Computed values

Within DFT-PBE, Ta5NbN6 (space group Cm, #8) (-0.5% biaxial strain parallel to (010)) is found to have a calculated band gap of 0.00 eV.
Within PBE+D3(BJ), alpha-LiAlO2 (+1% biaxial strain parallel to (0001)) is found to have a ΔE vs. the undeformed cell of 2.405 meV per atom and a mean in-plane normal stress in the tension-positive convention of 4.779 GPa.
Measurements on NaH (Fm-3m) find a density of 1.36 g/cm³ (rock-salt) and a = 4.89 Å (rock salt). NaH (space group Fm-3m) was studied in DFT-PBE, where its density equals 1.415 g cm⁻³, its average nearest-neighbor distance ⟨dNN⟩ equals 2.415 angstrom, its cell parameter a equals 4.830 angstrom and its ⟨d⟩ from the H site to its 6 NNs equals 2.415 angstrom.
Within PBE+D3(BJ), Ru2Cl5Br (space group Amm2) (+3% biaxial strain in the (001) plane) is found to have a longest Br bond length in the first coordination shell of 2.486 angstrom and a strain perpendicular to the (001) plane of -1.524 %.
Within DFT-PBEsol, ordered Na0.75Li0.25S (space group P3m1, #156) (+1% biaxial strain parallel to (0001)) is found to have a ΔE vs. the undeformed cell of 0.725 meV per atom and a mean in-plane normal stress in the tension-positive convention of 0.776 GPa.
Experiment gives InP (F-43m) a shear modulus of 34 GPa. Experiment gives InP (zincblende, F-43m) a Young's modulus of 93.8 GPa (isotropic polycrystal average). Within GFN1-xTB (tight binding), WZ InP is found to have a polycrystalline shear modulus in the Voigt-Reuss-Hill approximation of 25.75 GPa, a Hill-averaged Young's modulus of 68.56 GPa and an E − E(R-3m) of -51.25 meV per atom.
Within rSCAN, Ta3Ti2WN6 (space group P3, #143) (+2.4% biaxial strain parallel to (0001)) is found to have a N(E) within ~0.4 eV of EF of 0.141 states/eV per atom.
Measurements on unstrained GeS0.5Se0.5 (alloy, Pnma) find a smallest direct gap of 1.38 eV (polarised absorption and photoreflectance). Within HSE06@PBE, ordered GeS0.5Se0.5 (space group Pmn2_1, #31) (-1.5% [100] uniaxial strain, lateral dimensions fixed) is found to have a calculated min. direct gap of 1.540 eV.
Within RPBE, GeSc2Se2Te2 (space group Imm2) is found to have a calculated band gap of 0.42 eV.
In2AlGaSSe3 (space group P3m1) (+1.6% uniaxial strain along [1-100]) was studied in HSE06@PBE, where its calculated min. direct gap equals 1.189 eV.
LaZn2InAs (space group P4/nmm) was studied in DFT-PBE, where its heat of formation equals -0.44 eV per atom.
lithium niobate-type ZnGeO3 (-1% biaxial strain parallel to (0001)) was studied in PBE+D3, where its average volume per atom equals 9.8 Å^3/atom.
Within rVV10, Co2CCl2 (space group P-3m1, #164) is found to have a N(E) within ~0.2 eV of EF of 0.534 states/eV per atom, a near-EF spin polarization of -31.90 %, a polycrystalline shear modulus in the Voigt-Reuss-Hill approximation of 18.79 GPa, a Hill-averaged Young's modulus of 51.12 GPa, an elastic stiffness coefficient c11 of 154.5 GPa and an elastic stiffness coefficient c12 of 95.18 GPa.
AgGeN (space group P6_3mc, #186) was studied in MS2, where its calculated band gap equals 0.00 eV.
Within LDA+U, an isolated sheet of CoNiBr4 (biaxially strained in plane by +0.75%) is found to have a magnetization M of 0.83 μ_B/atom.
Sc2GaAl3N6 (space group Cm, #8) (-1% biaxial strain parallel to (100)) was studied in DFT-PBE, where its longest Al bond length in the first coordination shell equals 2.171 angstrom and its strain perpendicular to the (100) plane equals 0.417 %.